Calculated properties

At the r2SCAN+U level, BaCo2Sn2O7 in C2/m shows a formation energy from the elements of -1.92 eV atom⁻¹.
According to r2SCAN meta-GGA, BaFeNiP2 in I-4m2 has a K_0 of 76 GPa.
At the r2SCAN meta-GGA level, VB (vanadium monoboride) in Pnma shows an optical reflectivity R at 450 nm of 51 %, an optical reflectivity R at 550 nm of 52 %, an optical reflectivity R at 633 nm of 53 % and an optical reflectivity R at 650 nm of 53 %.
According to r2SCAN meta-GGA, Zr3FeAl3Ge2 in P-62m has a Ge 4s orbital occupancy per atom of 1.2, a band center ε_4s − E_F of occupied Ge states of -9.76 eV, a Ge 4p orbital occupancy per atom of 3.1 and a band center ε_4p − E_F of occupied Ge states of -3.70 eV.
According to r2SCAN meta-GGA, Ca3InSn3 in C2/m (remark: elastically unstable) has a 44 component of the elastic stiffness tensor in Voigt notation of 11.0 GPa, a 55 component of the elastic stiffness tensor in Voigt notation of 23.8 GPa, a 66 component of the elastic stiffness tensor in Voigt notation of 7.6 GPa, a 15 component of the elastic stiffness tensor in Voigt notation of 0.4 GPa, a 25 component of the elastic stiffness tensor in Voigt notation of 3.4 GPa and a 35 component of the elastic stiffness tensor in Voigt notation of -3.5 GPa.
According to r2SCAN+U, Tl2ZnNp3O12 in P-1 has a net magnetic moment μ of 0.06 Bohr magnetons per atom.
According to r2SCAN meta-GGA, Au2InGe in R-3m has an Au 5d orbital occupancy per atom of 9.6, a band center ε_5d − E_F of occupied Au states of -4.88 eV, an In 5s orbital occupancy per atom of 1.4, a band center ε_5s − E_F of occupied In states of -5.20 eV, an In 5p orbital occupancy per atom of 1.8 and a band center ε_5p − E_F of occupied In states of -3.75 eV.
According to r2SCAN+rVV10, Ag4SBr2 in P21/m has an effective hole mass for density of states calculations of 2.4 m₀, a valence band effective density of states N_v at room temperature of 9.6e+19 cm^-3 and a valence-band separation E_v1 − E_v2 of 0.00 eV.
According to r2SCAN meta-GGA, CrRuGa in I4mm has an ε_1 at 633 nm of 13 and an imaginary dielectric function ε_2(633 nm) of 29.
According to r2SCAN meta-GGA, NiRh2IrAl4 in R-3m has a volume of 13.0 Å^3/atom.
According to r2SCAN meta-GGA, CeCo4B4 in P42/nmc has a Fermi-level density of states of 0.26 per eV per atom.
According to r2SCAN meta-GGA, NbMo2Ge6 in C222 has a Nb-4d N(E_F) per eV per Nb atom of 0.81, a Mo-4d N(E_F) per eV per Mo atom of 1.02, a Ge-4s N(E_F) per eV per Ge atom of 0.029 and a Ge-4p N(E_F) per eV per Ge atom of 0.067.
At the HSE06 hybrid DFT level, CoBr2 in P-3m1 shows a computed bandgap of 3.54 eV. In the lab, CoBr2 (P-3m1) shows a band gap of 3.0 eV (film, 1 layer, scanning tunnelling spectroscopy).
According to r2SCAN meta-GGA, HfTiCSe in P-6m2 has an absorptive part ε_2 of the interband dielectric function averaged from 800 to 2500 nm of 33.
At the r2SCAN meta-GGA level, Mn3Ge in Pm-3n shows a Fermi-level density of states of 0.57 per eV per atom.
According to r2SCAN+rVV10, Na3AcSc2Te6 in C2/m has a shortest Sc–Te bond length of 2.96 angstrom, a shortest Na–Te bond length of 3.07 angstrom and a shortest Ac–Te bond length of 3.26 angstrom.